crystal  symmetry  case  functional  result  measured
orthorhombic O2Si  #74  biaxial ε_∥ = +1.6%, (100) plane  revPBE+D3(BJ)  calculated direct gap E_g,dir 5.410 eV  unstrained O2Si (P42/mnm): optical gap = 8.75 eV (single crystal, 290 K, optical absorption threshold)
Nb3CN2  P-6m2  -4.5% biaxial strain in the (0001) plane  r2SCAN  calculated band-gap energy 0.00 eV  -
cubic CsF  #225  at the lattice parameters of TlF  r2SCAN+rVV10  electron effective mass m* 0.51 m0  -
monoclinic Al4BGaN6  #8  under 3 GPa pressure  PBE  volume 9.9 Å3/atom  -